Simulation summary

We ran PET-OMAD-S (machine-learned potential) on Be2ZnHgS4 (beryllium zinc mercury sulfide) (P-42m, tetragonal) (ε_biax = -1% in the (001) plane) and found that its ΔE vs. the undeformed cell is 1.101 meV per atom and its ⟨σ∥⟩ (tension positive) is -1.025 GPa. When Zr4In2BN (P-3m1) is calculated with PBEsol, the near-Fermi-level density of states (DOS, window half-width ≈ 0.2 eV) is 0.427 states/eV per atom, the G_Hill is 75.08 GPa, the Hill-averaged Young's modulus is 186.7 GPa, the second-order elastic constant C11 is 224.6 GPa, the second-order elastic constant C12 is 81.05 GPa and the second-order elastic constant C13 is 65.35 GPa. When Co2Pt2IrAl (P4mm) is calculated with MACE-MPA-0 (machine-learned potential), the heat of formation is -0.22 eV atom⁻¹. We ran TM on Hf2Zr4B3C (C2, monoclinic) and found that its near-Fermi-level density of states (DOS, window half-width ≈ 0.2 eV) is 0.562 states/eV per atom. When ZrNiAuAl intermetallic (P-6m2, hexagonal) is calculated with BLYP, the near-Fermi-level density of states (DOS, window half-width ≈ 0.2 eV) is 0.498 states/eV per atom. We ran HSE06 on Rh2CoAl4 intermetallic (R-3m, rhombohedral) and found that its heat of formation is -0.84 eV atom⁻¹. When Zr2S3Te (P3m1, trigonal) ((0001) in-plane biaxial strain of +1%, no out-of-plane cell relaxation) is calculated with r²SCAN+rVV10, the calculated band gap Eg is 0.00 eV. When CsRb3K2As2 (cesium rubidium potassium arsenide) (P3m1, trigonal) (ε_[0001] = -1%, uniaxial) is calculated with r2SCAN, the wavenumber of the lowest-lying optical phonon at the Brillouin zone centre (negative if imaginary) is 37.39 cm^-1. When WTi4 intermetallic (C2/m, monoclinic) is calculated with HSE03, the wavenumber of the lowest-lying optical phonon at the Brillouin zone centre (negative if imaginary) is 107.2 cm^-1. Experimentally, AgAlTe2 (I-42d) has a band gap of 2.27 eV (300 K, room-temperature measurement quoted from Tell et al.). When AgAlTe2 (silver aluminum telluride) (P-4m2, tetragonal) is calculated with B1WC, the calculated min. direct gap is 1.470 eV. We ran PBEsol on CaHfN2 (calcium hafnium nitride) (I4_1/amd, tetragonal) (remark: doubtful: the cell is unstable against strain in DFT) and found that its second-order elastic constant C11 is 389.8 GPa, its second-order elastic constant C12 is 91.39 GPa, its second-order elastic constant C13 is 85.45 GPa, its second-order elastic constant C33 is 348.3 GPa and its second-order elastic constant C44 is -44.61 GPa. When AgCuAl2Se4 (silver copper aluminum selenide) (I-42m, tetragonal) is calculated with HISS, the calculated band gap Eg is 2.32 eV. We ran r2SCAN on chalcopyrite AgAlSe2 (remark: doubtful: two programs disagree under PBEsol) and found that its average lattice thermal conductivity at 300 K is 0.938 W/(m K), its κL perpendicular to c at 300 K is 1.001 W/(m K) and its Tr(κL)/3 at 300 K with zero isotopic mass variance is 0.942 W/(m K). When BaCuGa3 intermetallic (I4mm, tetragonal) is calculated with LDA (remark: doubtful: it includes the strain energy of another functional's geometry), the heat of formation is -0.39 eV atom⁻¹. We ran LAK on Zr5Pt3 intermetallic (P-4m2, tetragonal) and found that its near-Fermi-level density of states (DOS, window half-width ≈ 0.2 eV) is 0.664 states/eV per atom. When Zn2HfSnO6 (zinc hafnium tin oxide) (P2_1/c, monoclinic) is calculated with B3LYP (remark: doubtful: it includes the strain energy of another functional's geometry), the formation energy referenced to the Pnma phases of ZnHfO3 and ZnSnO3 is -0.507 meV per atom.